Simulation summary

Compound	Symmetry	System	Method	Remark	Result	experiment
tetragonal Mg2CdO3	P4/nmm	lattice fixed to that of Mg2ZnO3	HSE06	-	theoretical Eg^dir 3.641 eV	-
tetragonal Sc2NiAl	P4/mmm	-	r²SCAN	-	density of electronic states g(E) within roughly 0.2 eV on either side of the Fermi level 0.556 states/eV per atom; average Fermi velocity 3.974 10⁵ m/s	-
monoclinic CaPt3ZnAl	P2/m	-	vdW-DF	-	density of electronic states g(E) within roughly 0.2 eV on either side of the Fermi level 0.354 states/eV per atom	-
BaCaN4	C2	-	PET-OMat-S (machine-learned potential)	-	GH 19.24 GPa; E_Hill 51.22 GPa; polycrystalline Poisson's ratio ν (Hill average) 0.331; longitudinal sound speed in the polycrystalline material 4.364 km s⁻¹; vt (polycrystal) 2.193 km s⁻¹; ΘD (elastic) 289.7 K	-
MnRh	Pm-3m	+2.4% biaxial strain in the (110) plane	AM05	without LO-TO splitting	highest-frequency Γ mode without LO–TO splitting 236 1/cm	-
monoclinic InAl2P2Sb	Cm	-1.2% [100] uniaxial strain	r²SCAN	-	longest Sb–neighbour distance in the first coordination sphere 2.790 Å; mean transverse strain ε_trans 0.265 %	-
hexagonal Sc3Pt2Sn3	P-62m	-	r²SCAN	-	volumetric mass density 8.963 g/cm3; mean nearest-neighbour (NN) spacing 2.841 Å; cell parameter a 7.442 Å; c-axis lattice parameter 3.404 Å; average of the 11 shortest interatomic distances from the Pt site 2.943 Å	-
La3P2Te	Immm	-	AM05	-	volume 29 Å³ per atom	-
monoclinic Te2SeSO8	Cm	under biaxial strain of +1% in the (010) plane	DD-r2SCANH	-	theoretical Eg^dir 5.329 eV	-
trigonal Ni2AgSn2	P3m1	-	SCAN+rVV10	-	density of electronic states g(E) within roughly 0.2 eV on either side of the Fermi level 0.335 states/eV per atom	-
tetragonal mercuric telluride (HgTe)	P42/mnm	-	r2SCANh	-	volume 37 Å³ per atom	HgTe (F-43m): volume 34.01 Å³/atom (diffraction)
monoclinic Sc2Ti4O11	C2/m	-	r²SCAN	-	lowest optical-branch frequency at the BZ center (negative for an imaginary mode) 105.1 1/cm	-
Sc3Ir3Co3Al2In	Imm2	-	LDA	-	heat of formation -0.7 eV atom⁻¹	-
BCl3	P63/m	at 4 GPa	HSE06+D3	-	theoretical Eg^dir 6.014 eV	-
TaAl2	Cmcm	-	LAK	-	density of electronic states g(E) within roughly 0.2 eV on either side of the Fermi level 0.285 states/eV per atom	-
TaTi2N3	R32	-	MS-B86bl	-	theoretical energy band gap 0.0 eV	-
HfTi2S2Se4	P3m1	on the lattice of HfSn2S2Se4	rVV10	doubtful: the gap is so narrow that the bands may be crossed or inverted	theoretical Eg^dir 0.074 eV	-
tetragonal Hf3Zn2Sn	P4/mmm	-	LAK	-	density of electronic states g(E) within roughly 0.2 eV on either side of the Fermi level 0.633 states/eV per atom	-
tetragonal LaPtNAs	P4/nmm	-	BEEF-vdW	-	volume 19 Å³ per atom	-
PdFeOTe	P4/nmm	at 4.5 GPa	PBEsol	-	volume 15 Å³ per atom	-
monoclinic CsKCdO2	C2/m	-	rVV10	-	theoretical energy band gap 1.0 eV	-
cubic Sc3SnC	Pm-3m	-	PBEsol	-	electrical resistivity at 300 K 23 uOhm cm	-
monoclinic BaAu2AgZn2	C2/m	-	r²SCAN	-	volume 22 Å³ per atom	-
orthorhombic HfNb2Mo	Cmmm	-	rev-vdW-DF2	-	theoretical energy band gap 0.0 eV	-
monoclinic Sr2Sb2O2S3	C2/m	under biaxial strain of +2.4% in the (001) plane	evGW0@r2SCAN	-	theoretical Eg^dir 2.033 eV	unstrained Sr2Sb2O2S3 (P21/c): band gap 2.44 eV (powder, diffuse reflectance)
Al2InGa2As5	Cm	-1.2% biaxial strain in the (010) plane	PET-OMAD-S+D3(BJ) (machine-learned potential)	without LO-TO splitting	highest-frequency Γ mode without LO–TO splitting 371 1/cm	-
tetragonal scheelite BiVO4	I41/a	-	HSE06	-	heat of formation -2.0 eV atom⁻¹	-
tetragonal BaYF5	P4/mmm	-	PBEsol	-	εs 13	-
trigonal Ce2O2S	P-3m1	-	HSE06	-	heat of formation -3.6 eV atom⁻¹	formation enthalpy -430 kcal/mol (298 K)
monoclinic CdHg2In3Sb3Se3	Cm	-	HSE06	-	volume 32 Å³ per atom	-
tetragonal YbPt2Si2	I4/mmm	-	r2SCAN+rVV10	doubtful: the average over energy may be far from the value at the Fermi level itself, and can even change the other way	density of electronic states g(E) within roughly 0.2 eV on either side of the Fermi level 1.220 states/eV per atom	-
hexagonal Mg3Ir2RhGa3	P-62m	-	vdW-DF-cx	-	volume 16 Å³ per atom	-